DFT results

crystal  symmetry  case  measured  method  remark  result
Ni2Al3  P-3m1  in the Rh2Al3 lattice  unstrained Ni2Al3 (P-3m1): Young's modulus 224 GPa  DFT-HSE06  -  density of electronic states g(E) within roughly 0.2 eV on either side of the Fermi level 0.223 states/eV per atom; G_VRH 72.11 GPa; Hill-averaged Young's modulus 167.4 GPa; elastic tensor component C11 176.3 GPa; elastic tensor component C12 42.09 GPa; elastic tensor component C13 29.53 GPa
MoMnIrGe  F-43m  -  -  DFT-HSE06  doubtful: it includes the strain energy of another functional's geometry  E_form -0.27 eV per atom
NbTa5Mo6  Immm  -  -  DFT-r2SCAN  -  density of electronic states g(E) within roughly 0.4 eV on either side of the Fermi level 0.730 states/eV per atom
TiNbWRu3  P4mm  -  -  PBEsol+DMFT  -  calculated bandgap 0.00 eV
monoclinic strontium aluminate  -  -  volume 13.71 Å³/atom (diffraction)  DFT-PBEsol  -  volume per atom 13.7 Å³/atom
L12 Pt3Ag  -  +1% axial strain in the [110] direction  -  WC  doubtful  density of electronic states g(E) within roughly 0.2 eV on either side of the Fermi level 0.949 states/eV per atom
Pt2NiAuAl6  P3m1  -  -  EAM (force field)  -  elastic tensor component C11 45.15 GPa; elastic tensor component C12 97.91 GPa; elastic tensor component C13 54.70 GPa; elastic tensor component C33 121.9 GPa; elastic tensor component C44 1.91 GPa
MgC2 (magnesium acetylide)  P4_2/mnm  biaxially strained by +1.6% in the (001) plane  -  DFT-HSE06  -  volume per atom 13.0 Å³/atom